DFT results

PBE predicts that HgIn2Se4 (I-4) has a theoretical smallest direct gap of 0.623 eV. In experiments on it, the band gap is 1.58 eV (experimental column of Table 2). PBEsol gives the strontium vanadium oxide Sr3V2O8 (R-3m) (ε_[0001] = -1.2%, uniaxial) a lattice constant a of 5.610 Å, a lattice constant c of 19.81 Å, a density of 4.547 g/cm³, a mean distance to the nearest neighbour of 1.877 Å, a shortest distance from V to its first shell of neighbours of 1.691 Å and a longest distance from V to its first shell of neighbours of 1.717 Å. Experimentally, unstrained Sr3V2O8 (R-3m) has a = 5.62, c = 20.113 Å (powder, 295 K, X-ray diffraction). HSE06@PBE predicts that β-SrCN2 (R-3m) has a theoretical smallest direct gap of 5.279 eV. PBEsol gives the potassium lanthanum ruthenium oxide KLaRu2O6 (P4/mmm) (biaxial ε_∥ = -3%, (100) plane) a density of states within about 0.2 eV of the Fermi level of 0.543 states/eV per atom, a largest spin moment on one atom of 0.000 μB, an energy relative to the unstrained cell of 29.70 meV/atom and a mean in-plane stress, positive in tension of -14.65 GPa. PET-OMat-S (machine-learned potential) gives the rubidium gold selenide RbAu3Se2 (P-3m1) a volume of 32 Å³ per atom. In the lab, it shows a volume of 28.17 Å³/atom (diffraction). rev-vdW-DF2 gives PtTe2 (P-3m1) a density of states within about 0.2 eV of the Fermi level of 0.418 states/eV per atom. rev-vdW-DF2 predicts that Ga1 Ge2 In1 Te5 (P3m1) has a volume of 28 Å³ per atom. AM05 gives Al1 Bi3 Ga3 P1 (Cm) a theoretical band gap of 0.0 eV. rev-vdW-DF2 gives H2S (P42nm) (remark: doubtful) a hole mass (harmonic mean over directions) of 1.212 m_e. vdW-DF2 gives Ag5NiSn2 intermetallic (Pmm2) (under an applied pressure of 12 GPa) a density of states within about 0.2 eV of the Fermi level of 0.359 states/eV per atom. RPBE gives the tin tungsten oxide SnWO5 (Pmn2_1) a mean electron mass of 0.88 electron masses. PBE predicts that ordered InSe0.5S0.5 (Pmn2_1) (under an applied pressure of 4 GPa) has a longest distance from S to its first shell of neighbours of 2.621 Å and a change in volume of -14.58 %. PBEsol predicts that KLiGe2 (Imm2) has a density of 2.260 g/cm³, a mean distance to the nearest neighbour of 2.658 Å, a lattice constant a of 4.696 Å, a lattice constant b of 8.111 Å, a lattice constant c of 7.382 Å and a mean distance from the K site to its 8 nearest neighbours of 3.472 Å. PBEsol predicts that C3 Mo2 N4 Ti5 (Imm2) (biaxial ε_∥ = -3%, (100) plane) has a lattice constant a of 3.068 Å, a lattice constant b of 4.124 Å, a lattice constant c of 20.52 Å, a density of 6.693 g/cm³, a mean distance to the nearest neighbour of 2.062 Å and a shortest distance from C to its first shell of neighbours of 2.062 Å. PBEsol gives the titanium molybdenum nitride TiMoN2 (P-6m2) an energy of formation of -1.3 eV per atom. PET-OMat-S (machine-learned potential) predicts that Pt3Hg3Ga2 intermetallic (Pm) has an energy of formation of -0.2 eV per atom. revPBE predicts that Ag1 H8 Li3 N4 (I-4) (biaxial ε_∥ = -3%, (001) plane) has a mean electron mass of 0.54 electron masses. PBE gives the manganese lead oxide MnPbO4 (Cmmm) (in the MnSnO4 lattice) a net moment of 0.5 μB per atom. PET-OMat-S (machine-learned potential) predicts that the hafnium zirconium niobium oxide Hf2ZrNbO8 (Pmm2) (biaxial ε_∥ = -0.8%, (001) plane) has an energy relative to the unstrained cell of 2.421 meV/atom and a mean in-plane stress, positive in tension of -4.367 GPa. PW91 gives the yttrium tantalum niobium oxide Y2TaNbO8 (C2) (ε_[010] = -1.5%, uniaxial) an energy relative to the unstrained cell of 1.658 meV/atom and a uniaxial stress, positive in tension of -2.889 GPa. LDA predicts that ZrTiO4 (Cmmm) (+1.5% uniaxial strain along [001]) has a volume of 11 Å³ per atom. PBE+SOC gives Ag3Zn3Sn2 intermetallic (Pmm2) (remark: doubtful: it includes the strain energy of another functional's geometry) an energy of formation of 0.1 eV per atom. BLYP predicts that Zr2VRu3Si3 (Amm2) (+2% biaxial strain in the (001) plane, other dimensions held) has a net moment of 0.1 μB per atom. optB88-vdW gives AgCu2Al intermetallic (R-3m) (under an applied pressure of 16 GPa) a density of states within about 0.2 eV of the Fermi level of 0.254 states/eV per atom. PET-OMat-S (machine-learned potential) predicts that the tungsten tantalum nitride WTa2N3 (P-6m2) has an energy of formation of -0.9 eV per atom. PET-MAD-S 1.6 (machine-learned potential) predicts that As2 Ga3 Sb1 (I-4m2) has an elastic constant C44 of 47.76 GPa, a Poisson's ratio (Hill average) of 0.236, a Vickers hardness (empirical estimate) of 5.619 GPa, a longitudinal speed of sound in a polycrystal of 4.479 km/s, a transverse speed of sound in a polycrystal of 2.632 km/s and an elastic Debye temperature of 297.9 K. MEAM (force field) gives NiCu2 intermetallic (I4/mmm) (biaxial ε_∥ = +1.6%, (001) plane) (remark: without LO-TO splitting) a top optical phonon of 240 cm⁻¹. Tersoff (force field) gives Ge1 Si5 (Imm2) (ε = +3% along [001], all other strain components zero) an energy relative to the unstrained cell of 7.915 meV/atom and a uniaxial stress, positive in tension of 4.081 GPa. PET-OMat-S (machine-learned potential) predicts that Ge1 Pd2 Pt2 Si3 (Pm) has a shear modulus (Hill average) of 59.50 GPa, a Young's modulus (Hill average) of 157.4 GPa, a Poisson's ratio (Hill average) of 0.323, a longitudinal speed of sound in a polycrystal of 4.746 km/s, a transverse speed of sound in a polycrystal of 2.428 km/s and an elastic Debye temperature of 323.9 K. r2SCAN predicts that SrZn5 (P6/mmm) has a density of states within about 0.2 eV of the Fermi level of 0.344 states/eV per atom. PBE gives ZrCo3Si4 (Pmm2) an energy of formation of -0.4 eV per atom. r2SCAN predicts that SrFeSnBi (I4/mmm) has a density of states within about 0.2 eV of the Fermi level of 0.593 states/eV per atom and a largest spin moment on one atom of 2.833 μB.